DFT results

compound  space group  system  method  remark  result  experiment
CdCuO2  #160  +0.5% uniaxial deformation along [0001]  PBE  -  calculated bandgap energy 0.00 eV  -
FeCoCu  #156  at the lattice parameters of FeCoPt  PBEsol  -  average nearest-neighbor distance 2.517 Å; average Cu-site bond length (12 nearest neighbors) 2.639 Å  -
BaSrFe4Se6  #38  moments aligned ferromagnetically  HSE06  -  largest local spin magnetic moment μ_spin 3.469 μB  -
AuAlO3  #15  -  SevenNet-0 (machine-learned potential)  -  formation energy per atom -1.35 eV/atom  -
Sn2SeTe  R-3m  at 3 GPa  PBEsol  -  lowest zone-center optical phonon frequency (negative if imaginary) 64.82 cm-1  -
GeSe2O6  P21/c  -  MACE-MPA-0 (machine-learned potential)  -  formation energy per atom -1.21 eV/atom  -
ordered In0.25Ga0.75Se  #156  -1.2% uniaxial deformation along [11-20]  HSE06+D3(BJ)  -  calculated Eg^dir 1.485 eV  -
Mg2Cd2SeTe3  #42  (001) plane strained biaxially by +1.6%  HSE06@PBE  -  calculated bandgap energy 2.11 eV  -
CrTe  Fm-3m  -  r²SCAN  -  θD from elastic constants 268.4 K  -
ordered GaP0.5Sb0.5  #115  (001) plane strained biaxially by +1.5%  LDA  without LO-TO splitting  highest-frequency Γ mode without LO–TO splitting 329 cm-1  -
VTiCN  #160  +2.4% uniaxial deformation along [0001], cell otherwise fixed  PET-OMAD-S (machine-learned potential)  -  total energy per atom referenced to zero strain 7.827 meV atom⁻¹; axial stress under uniaxial loading (tensile positive) 11.50 GPa  -
Sr2ZrTiO6  #25  -  HSE06  -  calculated bandgap energy 3.93 eV  -
α-LiGaO2  #166  +2.4% uniaxial deformation along [11-20]  MACE-MPA-0+D3(BJ) (machine-learned potential)  -  total energy per atom referenced to zero strain 4.194 meV atom⁻¹; axial stress under uniaxial loading (tensile positive) 6.235 GPa  -
Ge7C  #156  under biaxial strain of +1.6% in the (0001) plane, other dimensions fixed  PBE  doubtful: the k-mesh, or the interpolation on it, may be too coarse  average DOS within approximately ±0.2 eV of the Fermi level 0.090 states/eV per atom  -
fluorite-type PbF2  -  -  PBEsol  -  unit cell dimension a 5.891 Å; mass density 7.965 g/cm^3; average nearest-neighbor distance 2.551 Å; distance from fluorine to the closest atom in its first coordination shell 2.551 Å; longest F–neighbour distance in the first coordination sphere 2.551 Å  a = 5.931 Å (diffraction), density = 7.79 g/cm³ (fluorite, single crystal, 300 K, X-ray density)
HfPtSi  #62  (001) plane strained biaxially by +3.6%  PBEsol  -  unit cell dimension a 6.760 Å; unit-cell edge length b 4.004 Å; unit-cell edge length c 7.315 Å; mass density 13.47 g/cm^3; average nearest-neighbor distance 2.546 Å; distance from hafnium to the closest atom in its first coordination shell 2.734 Å  HfPtSi (Pnma): a = 6.549, b = 3.883, c = 7.506 Å (diffraction, on the paper's own axes)